Simulation summary

r²SCAN gives the Be$_{2}$Ni$_{3}$Si$_{2}$(11$\bar{2}$0) surface [R$\bar{3}$m, rhombohedral] (ISPIN = 1) an E$_{surf}$ of 1.88 J m-2. a fit to the RPA's screening (on r2SCAN's bands) gives AlGaCu$_{2}$Se$_{4}$ [I$\bar{4}$, tetragonal] a screening wave vector of 1.22 Å⁻¹. PBEsol predicts that the (001) surface of HfNb2Sn [P42/mmc] has an E$_{surf}$ of 1.88 J m-2. r2SCAN, quasi-harmonic to first order gives FeSi-type RuSi [P2$_{1}$3, cubic] a mean linear thermal expansion coefficient at 300 K from r2SCAN of 5.6 10⁻⁶/K, a r²SCAN mean coefficient of linear thermal expansion (CLTE) between 300 and 1000 K of 6.1 10⁻⁶/K, a r2SCAN Grüneisen parameter γ at 300 K of 1.34 and an α$_{V}$ B$_{T}$ (300 K, r²SCAN) of 3.64 MPa/K. r²SCAN predicts that RbSbTeO$_{6}$ [Imma, orthorhombic] has a net magnetic moment μ of 0.00 μB/atom. r2SCAN+rVV10 predicts that SrAg2SiTe4 [I-42m] has a V/N of 30.2 A^3/atom. r²SCAN gives Al$_{2}$PbTe$_{4}$ [Pccn, orthorhombic] a formation energy from the elements of -0.54 eV per atom. r²SCAN gives the MoSm$_{6}$O$_{12}$(21$\bar{3}$1) surface [R$\bar{3}$, rhombohedral] an E$_{surf}$ of 0.85 J m-2. r2SCAN, for the best-conducting or the mean polarisation gives Sc$_{4}$Ca$_{6}$Li$_{2}$O$_{11}$ [Pmmm, orthorhombic] (remark: above a zero of ε1 at 0.58 eV that is too damped to count) an E$_{pl}$ of the lowest plasmon mode (best-conducting or average polarization) of 12.86 eV. r2SCAN+rVV10 gives Tl2GeS4 [P21/c] a formation energy from the elements of -0.39 eV per atom. r²SCAN predicts that Be$_{2}$Cu$_{5}$Si$_{2}$BS$_{10}$ [I$\bar{4}$, tetragonal] has a formation energy from the elements of -0.66 eV per atom. phonons at Γ and the response to a field (r2SCAN) predicts that ZnGa2GeO6 [R3] (temperature: 300, bands: hse06, carriers: electrons, doping: 19) has an AMSET input static dielectric constant ε$_{0}$ of 15.0 and an effective polar phonon frequency in energy units of 74 meV. PBEsol predicts that Sn$_{2}$Co$_{4}$MnSc [I4$_{1}$/amd, tetragonal] has a bulk elastic modulus of 173 GPa. HSE06 gives Al$_{2}$ZnCa$_{4}$Si$_{3}$Te$_{2}$ [R3m, rhombohedral] a formation energy from the elements of -0.82 eV per atom. r2SCAN+D4 predicts that Bi6PoTe2 [P-3m1] has a formation energy from the elements of -0.01 eV per atom. r2SCAN+U predicts that MoLa$_{3}$O$_{6}$ [R$\bar{3}$, rhombohedral] has a theoretical energy band gap of 2.95 eV. r²SCAN predicts that RuSrO$_{3}$ [Pnma, orthorhombic] has a V/N of 12.1 A^3/atom. When RuSrO3 (Pnma) is measured, the volume is 12.08 Å³/atom (diffraction). r2SCAN+rVV10 predicts that CdSb2 [P21/c] has a formation energy from the elements of -0.02 eV per atom. r2SCAN0 predicts that Hg$_{7}$Ca$_{5}$O$_{12}$ [C2/c, monoclinic] has a theoretical energy band gap of 3.71 eV. r²SCAN gives Nd2PdPtO5 [Pm] (remark: 4f moments left out) a net magnetic moment μ of 0.00 μB/atom. r²SCAN gives Al3SiCN3 [Pmn21] a formation energy from the elements of -1.18 eV per atom. r²SCAN gives AlZnPSe [R3m, rhombohedral] a net magnetic moment μ of 0.00 μB/atom. r²SCAN predicts that the D03 Mg$_{3}$La(210) surface has an E$_{surf}$ of 0.96 J m-2. r²SCAN predicts that Hf$_{2}$Ni$_{3}$LaCsTe$_{6}$ [P31m, trigonal] has a net magnetic moment μ of 0.00 μB/atom. HSE06 gives AlScTeO$_{6}$ [P312, trigonal] (temperature: 300) a HSE06 κ$_{ph}$(300 K) along the crystallographic c axis from the Peierls–Boltzmann equation of 11.09 W m-1 K-1. r²SCAN predicts that SnInNb$_{5}$Ta [Pmm2, orthorhombic] has a bulk elastic modulus of 168 GPa. r2SCAN, from the optical spectrum gives MgZr6Al3C8 [Pm] (wavelength: 633, thickness: 10) a free-carrier plasma energy of 3.69 eV. r²SCAN predicts that Sr3Be4Si4B4O21 [P21] has a formation energy from the elements of -3.01 eV per atom. r2SCAN+rVV10 predicts that NbTe$_{3}$ [Cmcm, orthorhombic] has a V/N of 26.8 A^3/atom. r2SCAN+D4 predicts that AuSbTe$_{3}$ [R3m, rhombohedral] has a modulus of rigidity of 20 GPa and a modulus of elasticity of 55 GPa. r²SCAN predicts that the HfPt$_{6}$O$_{8}$(331) surface [Fm$\bar{3}$m, cubic] (remark: may be polar) has an E$_{surf}$ of 1.34 J m-2. r2SCAN+rVV10 predicts that Tb₄FeCr₃O₁₂ [P1̄] has a formation energy from the elements of -3.20 eV per atom.